With PET-OMat-S (machine-learned potential), we obtain for Al4SbAs3 (space group P3m1) a lowest zone-centre optic mode frequency (negative when imaginary) of 46.14 cm^-1.
Calculations on tetragonal SiGe (space group I-4m2, no. 119) ((001) plane strained biaxially by -2.4%) with PET-OMAD-S (machine-learned potential) yield a lowest zone-centre optic mode frequency (negative when imaginary) of 77.62 cm^-1.
With PBE, we obtain for tetragonal hafnium zirconium oxide (HfZrO4) (space group P-4m2, no. 115) (+3% [001] uniaxial strain) (remark: doubtful) a lowest zone-centre optic mode frequency (negative when imaginary) of 37.55 cm^-1.
Calculations on cubic intermetallic Pd3Al (space group Pm-3m, no. 221) (with the lattice vectors of Ni3Al) with r²SCAN yield a lowest zone-centre optic mode frequency (negative when imaginary) of 223.2 cm^-1.
As measured, Al0.5Ga0.5N (alloy, P63mc) has an electronic permittivity of 4.4 (film, in the basal plane, infrared ellipsometry). Calculations on trigonal gallium aluminum nitride (GaAlN2) (space group P3m1, no. 156) (+2.4% (0001) biaxial strain, out-of-plane dimension fixed) with PBEsol yield a lowest zone-centre optic mode frequency (negative when imaginary) of 120.9 cm^-1, an average electronic part of the relative permittivity of 5.304, a static refractive index n(0) averaged over directions of 2.303 and an extraordinary minus ordinary refractive index of 0.017.
Calculations on GeSi3 (space group C2) (-4.5% biaxial strain in the (001) plane, other dimensions held) with MACE-MPA-0 (machine-learned potential) yield a lowest zone-centre optic mode frequency (negative when imaginary) of 64.39 cm^-1.
With MACE-MPA-0 (machine-learned potential), we obtain for rhombohedral Li2TaSbO6 (space group R3, no. 146) a lowest zone-centre optic mode frequency (negative when imaginary) of 152.4 cm^-1.
With PBE, we obtain for orthorhombic indium bromide (InBr) (space group Cmcm, no. 63) a lowest zone-centre optic mode frequency (negative when imaginary) of 17.15 cm^-1.
Calculations on trigonal magnesium beryllium arsenide (MgBe2As2) (space group P-3m1, no. 164) with PBEsol yield a lowest zone-centre optic mode frequency (negative when imaginary) of 96.86 cm^-1.
With EAM (force field), we obtain for orthorhombic intermetallic TaMo (space group Cmmm, no. 65) (+3.6% shear, axes [100] and [010]) a lowest zone-centre optic mode frequency (negative when imaginary) of 119.9 cm^-1.
As measured, BP (zinc-blende, F-43m) has an electronic permittivity of 8.2. With PBEsol, we obtain for wurtzite BP (space group P63mc) a lowest zone-centre optic mode frequency (negative when imaginary) of 209.7 cm^-1 and an average electronic part of the relative permittivity of 9.261.
With PBE+D3(BJ), we obtain for rhombohedral zinc chloride (ZnCl2) (space group R-3m, no. 166) (under 0.5 GPa) a lowest zone-centre optic mode frequency (negative when imaginary) of 122.9 cm^-1 and an average electronic part of the relative permittivity of 3.623.
Calculations on monoclinic ruthenium iridium nickel silicide (RuIr2NiSi8) (space group Cm, no. 8) with PET-OMat-S (machine-learned potential) yield a lowest zone-centre optic mode frequency (negative when imaginary) of 72.93 cm^-1.
With PBEsol, we obtain for In5GaAs6 (space group P-4m2) a lowest zone-centre optic mode frequency (negative when imaginary) of 40.28 cm^-1.
Calculations on trigonal Cd3SSeTe (space group P3m1, no. 156) with r²SCAN yield a lowest zone-centre optic mode frequency (negative when imaginary) of 27.00 cm^-1.
Calculations on zinc selenide (ZnSe) ((111) plane strained biaxially by +2%) with PBE yield a lowest zone-centre optic mode frequency (negative when imaginary) of 182.4 cm^-1.